First-principles data

With SevenNet-l3i5 (machine-learned potential), we obtain for BaMnCu2 intermetallic [P4/mmm, #123] an E_form of 0.29 eV atom⁻¹.
With HSE06@PBE, we obtain for Na6AsPSe8 [P-4] (+0.75% biaxial strain in the (001) plane) a calculated lowest direct bandgap of 1.523 eV.
With PBE+D3, we obtain for a sheet of In3GaTe2Se2 (-1% uniaxial strain in its plane, at right angles to a shortest lattice vector) a calculated lowest direct bandgap of 1.328 eV.
Calculations on the gallium scandium oxide GaSc3O6 [R3, #146] ((0001) biaxial strain, ε = -1%) with GGA-PBEsol yield a cell volume per atom of 10.9 Å^3/atom.
Calculations on InGaPAs [Pmm2, #25] with PW91 yield a cell volume per atom of 25.0 Å^3/atom.
With DFT-LDA, we obtain for ThNi2H2 [P6/mmm] an E_form of -0.52 eV atom⁻¹.
With GGA-PBEsol, we obtain for In3GaAs4 [R3m] (on the lattice of In3GaP4) (remark: doubtful: the gap is so narrow that the bands may be crossed or inverted) a calculated bandgap energy of 0.08 eV. In experiments on unstrained In0.75Ga0.25As (alloy, F-43m), the band gap is 0.57 eV (12 K, band-to-band photoluminescence peak).
Calculations on NiAl3 intermetallic [R-3m, #166] with r²SCAN yield a density of states within about 0.2 eV of the Fermi energy of 0.279 states/eV per atom and a mean Fermi speed of 7.341 10⁵ m/s.
With GGA-PBE, we obtain for Be2RuPt [P4/mmm] (at 6 GPa) (remark: doubtful; without LO-TO splitting) a highest-frequency Γ mode without LO–TO splitting of 970 1/cm.
With GGA-PBEsol, we obtain for the zirconium nitride Zr8N5 [P-4m2, #115] an E_form of -1.56 eV atom⁻¹.
With PBE+D3, we obtain for the rubidium lead oxide Rb2PbO3 [Cmcm, #63] (+1.6% [100] uniaxial strain) a calculated bandgap energy of 1.09 eV.
Calculations on the gallium aluminum nitride GaAlN2 [R-3m, #166] (under 12 GPa pressure) with GW (G0W0@PBE) yield a calculated bandgap energy of 4.11 eV.